According to SOGGA11, molybdenum diphosphide [Cmc21, orthorhombic] (+4.5% shear strain between [001] and [010]) has a calculated VBM–CBM gap of 0.00 eV. Experiment gives unstrained MoP2 (orthorhombic Cmc21) a band gap of 0 eV (metallic, no gap).

At the PET-MAD-S 1.6+D3(BJ) (machine-learned potential) level, Be2Zn2Se3S [Cm] shows a transverse acoustic velocity vT in polycrystalline form of 3.081 km/s and a Debye characteristic temperature from elastic data of 384.1 K.

According to optB88-vdW, SrBa2H3O3Br3 [R3, rhombohedral] (+1% uniaxial strain along [11-20]) has a strain energy per atom of 0.243 meV per atom and a longitudinal stress in uniaxial tension (+) or compression (−) of 0.359 GPa.

At the HSE03 level, PtNiMo2Ti8 [I4/mmm, tetragonal] shows a density of states N(E) averaged over approximately EF ± 0.4 eV of 1.082 states/eV per atom.

At the rev-vdW-DF2 level, disilicon dinitride oxide [Cmc21, orthorhombic] (-1% uniaxial strain along [001]) shows a calculated direct gap Eg,dir of 4.997 eV.

At the HSE06 level, vanadium tetraphosphide [C2/c, monoclinic] shows a lowest zone-center optical phonon frequency (negative if imaginary) of 119.6 cm-1.

According to PET-MAD-S 1.6 (machine-learned potential), IrRhIn2 [Pmmm] (remark: doubtful: it relaxed to a cell whose proportions differ from the given one's by over 8%; without LO-TO splitting) has a top zone-centre optical mode of 194 cm-1.

At the PBEsol level, Zn2BeMgS4 [R3m, rhombohedral] (remark: doubtful) shows an isotropic average of the lattice thermal conductivity tensor at 300 K of 11.82 W m-1 K-1, a c-axis lattice thermal conductivity at 300 K of 7.396 W m-1 K-1 and an isotropic average of the lattice thermal conductivity tensor at 300 K in the absence of isotopic disorder of 12.42 W m-1 K-1.

At the LDA level, AlGa2AsSb2 [P3m1, trigonal] shows a lowest zone-center optical phonon frequency (negative if imaginary) of 44.97 cm-1.

At the B1WC level, ScBaF5 [P4/mmm, tetragonal] (on the lattice of BaYF5) shows a calculated VBM–CBM gap of 6.36 eV.

At the r²SCAN level, HfNb5 [C2/m, monoclinic] (-1.5% uniaxial strain along [100], other dimensions held) shows a lowest zone-center optical phonon frequency (negative if imaginary) of 91.58 cm-1.

At the HSE12 level, CoIrZrMg [F-43m, cubic] (+3% biaxial strain in the (110) plane, other dimensions held) (remark: without LO-TO splitting) shows a top zone-centre optical mode of 306 cm-1.